Calculated properties

## t-lanthanum orthoniobate, +1.5% biaxial strain in the (001) plane, other dimensions held
PBE results
ΔE vs. the undeformed cell: 5.056 meV per atom
average in-plane stress (σxx + σyy)/2 (tensile > 0): 3.954 GPa

## Sc2TaVO8 (I-4), -2% biaxial strain in the (001) plane
B3LYP results
calculated VBM–CBM gap: 4.31 eV

## PbSi7C8 (P3m1, no. 156), at 20 GPa
HSE06 results
remark: doubtful: the step to a band edge, which was taken from another method's bands, may not hold here
calculated VBM–CBM gap: 0.66 eV

## FeSi2 (P4/mmm)
RPBE results
cell volume per atom: 12.7 Å³ per atom
measured: volume = 12.47 Å³/atom (diffraction)

## NiAs-type titanium monoarsenide
LDA results
N(E) within ~0.2 eV of EF: 0.861 states/eV per atom
average band velocity magnitude at EF: 2.558 10⁵ m/s

## PtCu2 (P-3m1, no. 164), +0.5% biaxial strain in the (0001) plane
EAM (force field) results
lowest zone-center optical phonon frequency (negative if imaginary): 71.08 1/cm

## ordered MoSTe0.5Se0.5 (P3m1, no. 156)
HSE06@PBE results
calculated min. direct gap: 1.493 eV

## Nb4C3N (Pm-3m, no. 221)
PBEsol results
formation energy per atom: -0.77 eV/atom

## ordered Sc0.5Al0.25In0.25N (Pmm2, no. 25)
PBEsol results
maximum distance from N to its first-shell neighbors: 2.333 Å

## NbN (Fm-3m)
SCAN results
cell volume per atom: 10.6 Å³ per atom
measured: volume = 10.57 Å³/atom (diffraction)

## ordered Hf0.5Zr0.5 (R-3m, no. 166)
PET-OMat-S (machine-learned potential) results
lowest zone-center optical phonon frequency (negative if imaginary): 62.23 1/cm

## ordered Al0.25Ga0.75N (Cm, no. 8), Cm order with 42% unlike pairs
GFN1-xTB (tight binding) results
cell volume per atom: 12.8 Å³ per atom

## ordered Hg0.5Cd0.5BaO2 (P4/mmm, no. 123)
PW91 results
calculated VBM–CBM gap: 0.00 eV

## ordered Sn0.625Ge0.375 (P-43m, no. 215)
LDA results
formation energy per atom: 0.05 eV/atom

## ordered CuI0.25Cl0.75 (P-43m, no. 215), -2% biaxial strain in the (111) plane
optB88-vdW results
electron effective mass: 0.21 m_e

## ordered Ga0.25Al0.75P0.5Sb0.5 (P-4m2, no. 115), +1% biaxial strain in the (001) plane
r2SCAN+D3(BJ) results
electron effective mass: 0.41 m_e

## ordered GaP0.5Sb0.5 (P3m1, no. 156), +2% biaxial strain in the (0001) plane, other dimensions held
PBE results
average nearest-neighbor distance ⟨dNN⟩: 2.496 Å
minimum first-shell coordination distance d_min of P: 2.408 Å
maximum distance from P to its first-shell neighbors: 2.534 Å

## Ba2ZrTiO6 (P4/mmm), -1% uniaxial strain along [001]
r²SCAN results
calculated VBM–CBM gap: 2.71 eV
measured: unstrained Ba2ZrTiO6 (alloy, Pm-3m): band gap = 3.3 eV (diffuse reflectance)

## ordered Sn0.5Ge0.5Se (R-3m, no. 166), -0.5% biaxial strain in the (0001) plane
PBEsol+SOC results
cell volume per atom: 23.7 Å³ per atom

## KInS2 (R-3m, no. 166)
PBE results
electron effective mass: 0.22 m_e

## ordered Sn0.5Ge0.5S1.5Se0.5 (P1, no. 1)
LDA results
Voigt–Reuss–Hill shear modulus: 13.81 GPa
VRH-averaged elastic modulus E: 34.67 GPa
Poisson's ratio (Hill): 0.256
vL (polycrystal): 3.182 km s⁻¹
polycrystalline transverse sound velocity: 1.823 km s⁻¹

## ordered In0.125Ga0.25Al0.625N (P-42m, no. 111)
PET-OMat-S (machine-learned potential) results
formation energy per atom: -1.00 eV/atom

## Ga2AsSb (P3m1)
r²SCAN results
cell volume per atom: 25.8 Å³ per atom

## Be2Mn (P6_3/mmc, no. 194), -0.8% biaxial strain in the (0001) plane
PET-MAD-S 1.6 (machine-learned potential) results
cell volume per atom: 8.0 Å³ per atom

## Ga2Al2NP3 (Pm, no. 6)
PBE results
cell volume per atom: 17.9 Å³ per atom

## hexagonal Mg2Ni
PBEsol results
formation energy per atom: -0.15 eV/atom
measured: formation enthalpy = -36.3 kJ/mol (calorimetry)

## TaMoGeSi3 (P4mm, no. 99)
PBE results
N(E) within ~0.2 eV of EF: 0.235 states/eV per atom

## ordered NaMg0.5Zn0.5As (P-4m2, no. 115), +1% biaxial strain in the (001) plane
PBEsol results
calculated min. direct gap: 0.503 eV

## zinc-blende ZnS, +1.5% biaxial strain in the (001) plane
Stillinger-Weber (force field) results
lowest zone-center optical phonon frequency (negative if imaginary): 466.9 1/cm

## MnFePtNi (Pmmm), +0.8% uniaxial strain along [100]
WC results
magnetic moment: 1.75 Bohr magnetons per atom

## ordered In0.25Ga0.75Te0.25Se0.75 (P3m1, no. 156), +3.6% shear strain between [1-100] and [11-20]
PBE+D3 results
remark: doubtful: the gap is so narrow that the bands may be inverted
hole conductivity effective mass (directional harmonic mean): 0.092 m_e

## Rb4GaVF12 (P-3m1, no. 164), +3% uniaxial strain along [0001]
PBE results
remark: doubtful
hole conductivity effective mass (directional harmonic mean): 6.612 m_e